tetragonal BaMnPF (space group P4/nmm) / DFT-r2SCAN / mean atomic volume 21.4 Å3/atom [experiment: volume = 20.75 Å³/atom (293 K, diffraction)]
double perovskite Ca3WO6, biaxially strained by +2.4% in the (100) plane / r2SCAN+D3(BJ)-ATM / mean atomic volume 13.1 Å3/atom [experiment: unstrained Ca3WO6 (P21/c): volume = 12.91 Å³/atom (diffraction)]
CdTe (space group Pmmn) / DFT-PBEsol / mean atomic volume 37.4 Å3/atom [experiment: CdTe (F-43m): volume = 34.01 Å³/atom (diffraction)]
monoclinic Ca5NbO6 (space group C2/m) / AM05 / mean atomic volume 12.9 Å3/atom
trigonal RhCuAl4 (space group P3m1) / vdW-DF-C09 / mean atomic volume 14.9 Å3/atom
monoclinic CuAgBi2O4 (space group C2/m) / DFT-PBEsol / mean atomic volume 17.2 Å3/atom
MgO2 (space group Pa-3), -1.5% uniaxial strain along [001] / AM05 / mean atomic volume 9.4 Å3/atom
InAlPAs (space group R3m), +3% biaxial strain in the (0001) plane / GFN1-xTB (tight binding) / mean atomic volume 24.4 Å3/atom
monoclinic Ba2MgCdZn2Se6 (space group C2/m), biaxially strained by +1.6% in the (010) plane / DFT-r2SCAN / mean atomic volume 26.6 Å3/atom
hexagonal YPd2Al3 (space group P6/mmm) / vdW-DF3-opt2 / mean atomic volume 17.4 Å3/atom
tetragonal TiVAl2 (space group I4/mmm) / DFT-HSE06 / mean atomic volume 14.9 Å3/atom
rhombohedral NaMg2Cd2P3 (space group R-3m) / DFT (LDA) / mean atomic volume 20.9 Å3/atom
orthorhombic LaMnSi3 (space group Fmm2) / DFT (LDA) / mean atomic volume 16.8 Å3/atom
rhombohedral Sr2AgSb (space group R-3m) / TM / mean atomic volume 30.2 Å3/atom
tetragonal InGaAl2N4 (space group P-42m), biaxially strained by +1% in the (001) plane / DFT-PBEsol / mean atomic volume 11.9 Å3/atom
tetragonal CdZnSe2 (space group P-4m2), biaxially strained by +2% in the (001) plane / Stillinger-Weber (force field) / mean atomic volume 25.6 Å3/atom
monoclinic SiGe (space group P21), -2% axial strain in the [100] direction / DFT-r2SCAN / mean atomic volume 19.3 Å3/atom
trigonal Hf2TiTe6 (space group P-3m1) / BEEF-vdW / mean atomic volume 31.0 Å3/atom
HfAu2In (space group Fm-3m) / DFT-PBEsol / mean atomic volume 18.7 Å3/atom [experiment: volume = 17.28 Å³/atom (diffraction)]
monoclinic Zr3TiP2Te4 (space group Pm) / r2SCAN+D3(BJ) / mean atomic volume 24.3 Å3/atom
tetragonal BaSr2Zr3O9 (space group P4/mmm) / MACE-MPA-0+D3(BJ) (machine-learned potential) / mean atomic volume 14.8 Å3/atom
monoclinic BaScCuTe3 (space group P21/m) / r2SCAN+rVV10 / mean atomic volume 30.2 Å3/atom
trigonal Ga3NAs2 (space group P3m1), under 3 GPa pressure / DFT-PBEsol / mean atomic volume 18.1 Å3/atom
rhombohedral Ta4Mo (space group R-3m) / SCAN+rVV10 / mean atomic volume 17.0 Å3/atom